Computed values

crystal  symmetry  system  functional  mean atomic volume [Å³/atom]  experimental value
orthorhombic CaO₂ (calcium oxide)  P2₁2₁2₁, orthorhombic  -  DFT (r2SCAN)  12.3  -
monoclinic In₃AlP₄ (indium aluminum phosphide)  Pm, monoclinic  -  hybrid DFT (HSE06)  24.3  -
tetragonal BaMnBeP₂ (barium manganese beryllium phosphide)  P4₂/mmc, tetragonal  -  DFT (r2SCAN)  19.7  -
monoclinic Fe₃Sn₂F₁₃ (iron tin fluoride)  C2, monoclinic  -  DFT (PBE)  15.2  -
monoclinic Li₅Ni₂SbO₈  C2/m, monoclinic  -  r²SCAN+U  8.8  -
hexagonal TmNiIn intermetallic  P-62m, hexagonal  -  DFT (r2SCAN)  19.2  -
monoclinic La₂SiO₄(CN₂)  P2₁/c, monoclinic  -  DFT (r2SCAN)  13.4  -
α-quartz BeF₂  -  -  DFT (PBE)  12.0  volume = 11.21 Å³/atom (100 K, diffraction)
Cs2CrTiCl6  C2/m  -  DFT (r2SCAN)  28.4  -
SrMgTiO4  P4/nmm  -  DFT (r2SCAN)  12.0  -
2H-CuScO2  P63/mmc  -  DFT (r2SCAN)  12.7  volume = 12.74 Å³/atom (290 K, diffraction)
orthorhombic K₂PtAs₂ (potassium platinum arsenide)  Cmcm, orthorhombic  no spin  DFT (PBE)  29.1  -